Simulation summary

W2S3Se (space group P-3m1) / PBE+D3(BJ) / ΔH_f: -0.8 eV/atom
In2SSe2 (space group P3m1) / r2SCAN+D4 (remark: doubtful) / directionally averaged hole effective mass (harmonic mean): 0.781 m₀
NbOI2 (space group C2), -1% uniaxial strain along [001] / MACE-MPA-0+D3(BJ) (machine-learned potential) (remark: without LO-TO splitting) / highest-frequency Γ mode without LO–TO splitting: 455 cm-1; vs measured: unstrained NbOI2 (C2): highest zone-centre phonon = 612 cm⁻¹ (Raman)
α-Zr (space group P63/mmc) / PBE / theoretical density: 6.471 g/cc / ⟨d_NN⟩: 3.189 Å / cell parameter a: 3.233 Å / lattice parameter c: 5.172 Å / Zr-site bond length averaged over the 12 nearest neighbours: 3.211 Å; vs measured: density = 6.5 g/cm³ (α), a = 3.231 Å (α, hP2)